Compound & Symmetry & System & Method & Remark & Result & measured \\
\hline
Y6ScInN8 & C2/m & -1% biaxial strain in the (001) plane & PBEsol & - & cell length a 21.83 angstrom; lattice constant b 3.357 angstrom; lattice constant c 5.918 angstrom; theoretical density 6.192 g cm⁻³; average distance from each atom to its closest neighbor 2.355 angstrom; minimum first-shell distance around Sc 2.294 angstrom & - \\
Cs2PtCl6 & Fm-3m, No. 225 & +1.5% uniaxial strain along [001] & PBE & - & lowest zone-center optical phonon frequency (negative if imaginary) 40.19 cm-1; mean electronic dielectric constant ε∞ 2.904; n_avg (long-wavelength limit, mean over directions) 1.704; optical birefringence (extraordinary minus ordinary) 0.000 & unstrained Cs2PtCl6 (cubic I1_1, Fm-3m): refractive index 1.757 (at 589 nm) \\
TiMoRu2 & P4/mmm, No. 123 & - & PET-OMAD-S (machine-learned potential) & - & GH 104.5 GPa; Hill Young's modulus EH 275.1 GPa; C11 414.9 GPa; C12 129.3 GPa; C13 201.4 GPa; C33 355.9 GPa & - \\
cubic ZrN & - & - & r2SCAN & - & average volume per atom 12 Å³ per atom & volume 11.99 Å³/atom (diffraction) \\
InSbTe2Se & - & nanosheet & PBE & doubtful & ionization energy 5.5 eV & - \\
YGaO3 & P3m1, No. 156 & - & PBE & doubtful & mean electronic dielectric constant ε∞ 4.778; n_avg (long-wavelength limit, mean over directions) 2.186 & - \\
MnFePtNi5 & Immm, No. 71 & - & PBE & - & average volume per atom 12 Å³ per atom & - \\
BiScO3 & Pnma, No. 62 & - & HSE06 & - & computed smallest direct gap 3.965 eV & - \\
Si2CGe & I-42d, No. 122 & +2% biaxial strain in the (001) plane & LDA & - & computed smallest direct gap 0.196 eV & - \\
ReVS2Se2 & P3m1, No. 156 & at 1.5 GPa & rVV10 & - & density of states N(E) averaged over approximately EF ± 0.2 eV 0.856 states/eV per atom & - \\
Pt7NiGe3Si5 & Pm, No. 6 & - & PBEsol & - & cell length a 5.564 angstrom; lattice constant b 3.603 angstrom; lattice constant c 12.00 angstrom; theoretical density 12.31 g cm⁻³; average distance from each atom to its closest neighbor 2.414 angstrom; angle β between the conventional lattice vectors a and c 90.19 deg & - \\
cubic CsHgCl3 & - & - & PBE & - & aggregate compressional wave velocity VP 3.007 km/s; polycrystalline transverse sound velocity 1.474 km/s; θD from the mean sound velocity 156.1 K & - \\
CoAuAl3 & P3m1, No. 156 & +2% uniaxial strain along [0001] & LDA & - & cell length a 4.072 angstrom; lattice constant c 5.177 angstrom; theoretical density 7.523 g cm⁻³; average distance from each atom to its closest neighbor 2.464 angstrom; minimum first-shell distance around Au 2.563 angstrom; first-shell Au bond distance (max.) 2.866 angstrom & - \\
Ga2AlAs3 & Imm2, No. 44 & +1.5% biaxial strain in the (001) plane & r2SCAN & - & cell length a 4.074 angstrom; lattice constant b 12.21 angstrom; lattice constant c 5.589 angstrom; theoretical density 4.672 g cm⁻³; average distance from each atom to its closest neighbor 2.467 angstrom; minimum first-shell distance around Al 2.466 angstrom & - \\
zinc blende SiGe & - & +1.2% biaxial strain in the (110) plane & PBE & - & theoretical density 3.713 g cm⁻³; average distance from each atom to its closest neighbor 2.438 angstrom; minimum first-shell distance around Si 2.438 angstrom; first-shell Si bond distance (max.) 2.453 angstrom; out-of-plane strain normal to (110) -0.495 % & - \\
Al5Ga3N8 & P-4 & -2.4% biaxial strain in the (100) plane & PET-OMat-S (machine-learned potential) & - & average volume per atom 11 Å³ per atom & - \\